First-principles data

* (010) ordered In0.75Ga0.25N surface (Cm, no. 8), 7.0 Å thick: r2SCAN conduction band minimum below the vacuum level 4.71 eV
* (010) ordered Sn0.5Si0.5O2 surface (Cmmm, no. 65), 9.6 Å thick: r2SCAN computed lowest direct band-gap energy E_dir 2.088 eV
* (010) nickel diantimonide surface (Pnnm, no. 58), 9.6 Å thick: PBEsol (remark: doubtful: it includes the strain energy of another functional's geometry) surface energy per unit area 0.91 J/m^2
* (001) Co1 Ir1 Si2 surface (P21, no. 4), 13.7 Å thick: PET-OMat-S (machine-learned potential) surface energy per unit area 1.41 J/m^2
* 1T-TiSe2 (P-3m1), neutral H interstitial, 27-atom cell, Ti-rich: PBE+D3(BJ) defect formation enthalpy ΔHf 0.74 eV
* ordered Sn1.5GeSi0.5N4 (Pm, no. 6): PW91 (remark: doubtful: it includes the strain energy of another functional's geometry) formation energy from the elements 0.01 eV per atom
* 1T-SnSSe, 2D sheet, 3 layers thick: PBE+D3(BJ) mean NN distance 2.639 Å, distance between the outermost atomic planes 14.91 Å, mean spacing of neighbouring layers 5.920 Å
* (111) Hg1 Pt3 surface (Pm-3m, no. 221), 9.3 Å thick: r2SCAN+rVV10 workfunction 5.23 eV
* Cu5 Ni1 O8 (R-3m, no. 166): PBEsol ρ_calc 6.116 g/cc, mean NN distance 1.910 Å, cell length a 5.763 Å, lattice parameter c 14.29 Å, avg. distance from Ni to its 4 NNs 1.894 Å, avg. distance from Cu to its 4 NNs 1.953 Å
* (11-20) ordered Ga0.5Al0.5As0.75Sb0.25 surface (R3m, no. 160), 4.1 Å thick: PBEsol conduction band minimum below the vacuum level 3.76 eV
* (10-10) Al1 Rh1 Th1 surface (P-62m, no. 189), 6.1 Å thick: r2SCAN+SOC (remark: doubtful: it includes the strain energy of another functional's geometry) surface energy per unit area 1.55 J/m^2
* Bi2 In1 Sb1 Te6 (Pm, no. 6), 2D sheet, 2 layers thick: LDA (remark: doubtful) conduction band minimum below the vacuum level 5.08 eV
* (001) α-strontium surface, 12.0 Å thick: r2SCAN+D3(BJ) (remark: doubtful: it includes the strain energy of another functional's geometry) surface energy per unit area 0.41 J/m^2
* Ni2Cu (I4/mmm): PBE density of states within about 0.2 eV of the Fermi energy 1.365 states/eV per atom, mean Fermi velocity ⟨vF⟩ 2.305 10⁵ m/s, spin polarization near the Fermi level -70.45 %, highest spin moment of any atom 0.472 μB
* (11-20) As2 Na1 Sn2 surface (R-3m, no. 166), 6.1 Å thick: PBE density of states within about 0.2 eV of the Fermi energy 0.890 states/eV per atom
* Ge6 Pb1 Sn1 Te8 (Cm, no. 8): revPBE (remark: doubtful) effective mass of electrons 0.25 m0
* herzenbergite (tin monosulfide), 2D sheet, 5 layers thick: HSE06@PBE (remark: doubtful) computed band gap 1.34 eV [measured: SnS (orthorhombic monolayer, Pnma): optical gap = 1.4 eV (monolayer, UV-visible absorption)]
* (100) Al5 As6 Ga1 surface (C2/m, no. 12), 20.0 Å thick: LDA (remark: doubtful: it includes the strain energy of another functional's geometry) surface energy per unit area 0.79 J/m^2
* (11-20) ordered In0.5Al0.5Sb surface (P3m1, no. 156), 4.5 Å thick: rSCAN computed lowest direct band-gap energy E_dir 1.701 eV
* Mo1 Nb1 W2 (Imm2, no. 44): PET-OMAD-S (machine-learned potential) (remark: without LO-TO splitting) maximum zone-center phonon frequency (no LO-TO splitting) 254 1/cm
* (001) Nb5 Te4 surface (I4/m, no. 87), 3.6 Å thick: PET-OMat-S (machine-learned potential) surface energy per unit area 1.06 J/m^2
* Ga4Al4P5As3 (Cm), Si substituting for P (site 2 of 5), 1 in 10: r2SCAN substitutional energy 2.34 eV
* ilmenite NiTiO3 (R-3), (10-11) surface, 8.4 Å film: HSE03 ionization potential (IP) 6.99 eV
* stishovite (silica), (001) face, 12.1 Å thick: PBEsol+D3 ionization potential (IP) 6.49 eV [measured: SiO2 (amorphous): ionisation energy = 9.4 eV]